GeS (germanium monosulfide) (space group P3m1)
functional: r2SCAN+rVV10
calculated min. direct gap: 2.12 eV
measured: GeS (Pnma): smallest direct gap = 1.59 eV (single crystal, 295 K, photoreflectance)

4H-lead diiodide
functional: hybrid DFT (HSE06)
calculated min. direct gap: 2.94 eV
calculated energy gap including spin-orbit interaction: 2.05 eV
calculated direct band gap with SOC: 2.05 eV
measured: PbI2 (P63mc): band gap = 2.39 eV (film, differential reflectance), band gap = 2.46 eV (nanostructure, 6 nm, band-edge photoluminescence peak wavelength)

C13H24OS2 (space group P21)
functional: hybrid DFT (HSE06)
calculated min. direct gap: 5.79 eV
calculated energy gap including spin-orbit interaction: 5.70 eV

TiAs2O7 (titanium pyroarsenate) (space group P21/c)
functional: hybrid DFT (HSE06)
calculated min. direct gap: 4.80 eV
calculated energy gap including spin-orbit interaction: 4.77 eV

RbAl2F7 (space group P2/m)
functional: DFT (r2SCAN)
calculated min. direct gap: 7.91 eV

ZnHgMgF6 (space group P-31c)
functional: hybrid DFT (HSE06)
calculated min. direct gap: 4.47 eV
calculated energy gap including spin-orbit interaction: 4.38 eV
calculated direct band gap with SOC: 4.38 eV

C20H22B2N2O14 (space group P-1)
functional: r2SCAN+rVV10
calculated min. direct gap: 3.06 eV

C7H6BrCl (space group Pna21)
functional: hybrid DFT (HSE06)
calculated min. direct gap: 4.56 eV
calculated energy gap including spin-orbit interaction: 4.50 eV

KW2O5(AsO4) (space group P212121)
functional: hybrid DFT (HSE06)
calculated min. direct gap: 3.47 eV
calculated energy gap including spin-orbit interaction: 3.45 eV
calculated direct band gap with SOC: 3.45 eV

PbHBrF2 (space group P21/m)
functional: hybrid DFT (HSE06)
calculated min. direct gap: 4.47 eV
calculated energy gap including spin-orbit interaction: 3.80 eV
calculated direct band gap with SOC: 3.87 eV

MnVP2O8 (space group P21/m)
functional: hybrid DFT (HSE06)
calculated min. direct gap: 1.49 eV

C6H16Cl4N4Pt (space group P21/c)
functional: hybrid DFT (HSE06)
calculated min. direct gap: 3.14 eV
calculated energy gap including spin-orbit interaction: 3.18 eV
calculated direct band gap with SOC: 3.18 eV